How well do first-principles methods describe Ce3TiSb5 (P63/mcm)?

Lattice constant c. Calculations give 6.138 Å with DFT-PBEsol. Experiment gives 6.232 Å (295 K, diffraction) and 6.228 Å (295 K, powder X-ray diffraction).

Lattice constant a. Calculations give 9.191 Å with DFT-PBEsol. Experiment gives 9.425 Å (295 K, powder X-ray diffraction) and 9.428 Å (295 K, diffraction).

Volume. Calculations give 26.59 Å³/atom with r²SCAN+rVV10 and 27.07 Å³/atom with DFT (r2SCAN). Measurements give 26.65 Å³/atom (295 K, diffraction).